Rh5Ir3O12 (space group R3) by r2SCAN -> energy of formation -0.75 eV per atom
CdTiN2 (space group Pna21) by r2SCAN -> energy of formation -0.87 eV per atom
Nb2MoB2C2 (space group R-3m) by rev-vdW-DF2 -> energy of formation -0.45 eV per atom
GeBr2Cl2 (space group F-43m) by r2SCAN+rVV10 -> energy of formation -0.89 eV per atom
CaCu2Al (space group P63/mmc) by r2SCAN -> energy of formation -0.28 eV per atom
TiFe (space group Pm-3m) by r2SCAN -> energy of formation -0.22 eV per atom [measured: formation enthalpy = -45 kJ/mol, or -0.233 eV per atom (at 298 K, by solution calorimetry)]
La6YCd (space group Fm-3m) by r2SCAN -> energy of formation -0.06 eV per atom
CaInSn (space group P63mc) by r2SCAN -> energy of formation -0.49 eV per atom
Ba3LaZr2Ti2N8 (space group Pm) by r2SCAN+rVV10 -> energy of formation -1.63 eV per atom
MoSb2O6 (space group Aea2), non-spin-polarized by r2SCAN -> energy of formation -1.70 eV per atom
Ti3SiB4 (space group P-6m2) by r2SCAN -> energy of formation -0.97 eV per atom
BaHg2Zn2S5 (space group P2221) by r2SCAN+rVV10 -> energy of formation -0.93 eV per atom